Calculated properties

Task: estimate the r²SCAN+D4 result for SiCl4 (P21/c).
Answer: magnetic moment 0.00 μB per atom

Q: What does r2SCAN meta-GGA give for LiNa5Si2O7 (P1, No. 1)?
A: The mass density is 2.40 g cm⁻³, the energy relative to the most stable decomposition products is 39 meV/atom and the cohesive energy per atom is 4.81 eV per atom.

Q: What does r2SCAN meta-GGA give for AlAu (Pnma, No. 62)?
A: The heat of formation is -0.41 eV per atom.
In the lab, AlAu (β) shows a formation enthalpy of -77.4 kJ/mol.

Q: What does r2SCAN meta-GGA give for SrLiN (P42/mmc, No. 131)?
A: The magnetic moment is 0.00 μB per atom.

Q: What does DFT (PBE) give for CrMnKCl6 (Pc, No. 7)?
A: The mass density is 2.67 g cm⁻³, the energy relative to the most stable decomposition products is 88 meV/atom and the cohesive energy per atom is 3.21 eV per atom.

Task: estimate the r2SCAN meta-GGA result for BiNaK2F6 (Fm-3m, No. 225).
Answer: atomic volume 17.6 Å³/atom

Task: estimate the DFT (PBE) result for YCo2 (P4/nmm).
Answer: largest site-resolved magnetic moment 1.58 Bohr magnetons, volume magnetization μ0M 0.55 T, absolute value of the spin polarization at EF 51 % and lowest energy among non-FM spin configurations, referenced to FM 13 meV per magnetic atom
As measured, YCo2 (amorphous) has a saturation moment per atom of 1.07 μB (approximate, moment per Co atom).

Q: What does r2SCAN meta-GGA give for CuRhGe (Pnma, No. 62)?
A: The mass density is 9.93 g cm⁻³, the cohesive energy per atom is 4.66 eV per atom and the DOS at the Fermi level is 0.41 per eV per atom.

Q: What does r2SCAN meta-GGA give for LiTlO2 (P3m1)?
A: The atomic volume is 14.2 Å³/atom.

Q: What does r²SCAN+rVV10 give for BiN (P4/nmm)?
A: The magnetic moment is 0.00 μB per atom.

Task: estimate the HSEsol result for NaAs (P212121, No. 19).
Answer: atomic volume 23.7 Å³/atom

Q: What does r2SCAN meta-GGA give for In3Ti5 (P4/mmm, No. 123)?
A: The heat of formation is -0.23 eV per atom.

Q: What does DFT (PBE) give for beta-lithium nitridoborate (compare: elements)?
A: The DFT-PBE atomic volume is 9.47 Å³/atom and the PBE formation energy is -0.837 eV per atom.
In the lab, Li3BN2 (P42/mnm) shows a volume of 9.45 Å³/atom (diffraction) and a formation enthalpy of -534.5 kJ/mol (high-temperature oxide melt drop solution calorimetry).

Task: estimate the r2SCAN meta-GGA result for CaGa2As2 (R-3m).
Answer: atomic volume 22.9 Å³/atom

Task: estimate the r2SCAN meta-GGA result for Rh2NiLi (Imm2, No. 44).
Answer: atomic volume 12.5 Å³/atom

Q: What does DFT (PBE) give for FeLiF6 (R-3, No. 148)?
A: The atomic volume is 12.8 Å³/atom.

Task: estimate the DD-RSH-CAM with spin-orbit coupling result for BiBaKCl6 (P-31c, No. 163).
Answer: calculated energy band gap 5.50 eV

Task: estimate the r²SCAN+U result for ferric vanadate (Imma, No. 74).
Answer: heat of formation -2.03 eV per atom
As measured, FeVO4 (P-1) has a formation enthalpy of -277.72 kcal/mol (298 K).

Q: What does HSEsol give for Sn2AlCsTe6 (P1, No. 1)?
A: The calculated smallest valence-to-conduction band separation at the same k-point is 1.82 eV and the mass density is 5.13 g cm⁻³.

Q: What does DFT (PBE) give for Tm4Nb2O11 (P-1)?
A: The heat of formation is -3.27 eV per atom.

Q: What does r2SCAN meta-GGA give for Cd2Li (Cmcm, No. 63)?
A: The atomic volume is 19.2 Å³/atom.

Task: estimate the HSE06 hybrid DFT result for ScZr2Br2Cl5 (C2).
Answer: calculated smallest valence-to-conduction band separation at the same k-point 0.44 eV

Task: estimate the r2SCAN meta-GGA result for AlTi2B2 (P-6m2, No. 187).
Answer: calculated energy band gap 0.00 eV

Q: What does HSEsol give for gallium sesquisulfide (P6122, No. 178)?
A: The calculated smallest valence-to-conduction band separation at the same k-point is 3.07 eV and the mass density is 3.68 g cm⁻³.
As measured, Ga2S3 (Cc) has a band gap of 2.8 eV. As measured, Ga2S3 (α, monoclinic, Cc) has a density of 3.74 g/cm³.

Task: estimate the DFT (PBE) result for LiGa (Fd-3m).
Answer: mass density 4.17 g cm⁻³, energy relative to the most stable decomposition products -17 meV/atom, cohesive energy per atom 2.44 eV per atom and DOS at the Fermi level 0.16 per eV per atom

Task: estimate the r2SCAN meta-GGA result for zinc metavanadate (C2, No. 5).
Answer: heat of formation -2.29 eV per atom

Q: What does HSEsol give for Bi2TlCl7 (P-1, No. 2)?
A: The atomic volume is 29.2 Å³/atom.

Q: What does the learned potential PET-OMATPES, at its own relaxed structure and not DFT's give for Ca2Ni3F12 (R-3)?
A: The mean atomic volume of the MLFF-optimized structure is 12.50 Å³/atom, the formation energy ΔEf with structures relaxed and evaluated by a machine-learned interatomic potential is -2.792 eV per atom and the ML-potential decomposition energy (negative if stable, all structures relaxed with the same potential) is 18 meV/atom.

Q: What does HSEsol give for CdNa2I4 (I-42m, No. 121)?
A: The calculated smallest valence-to-conduction band separation at the same k-point is 4.19 eV, the mass density is 3.41 g cm⁻³ and the energy relative to the most stable decomposition products is 51 meV/atom.

Q: What does r2SCAN meta-GGA give for Rh3EuB2 (P6/mmm, No. 191)?
A: The atomic volume is 13.3 Å³/atom.
When it is measured, the volume is 13.16 Å³/atom (diffraction).

Task: estimate the r²SCAN+rVV10 result for NaLiCoS2 (P3m1).
Answer: magnetic moment 0.00 μB per atom

Task: estimate the r²SCAN+rVV10 result for GdBi3O6 (P21/m).
Answer: heat of formation -1.91 eV per atom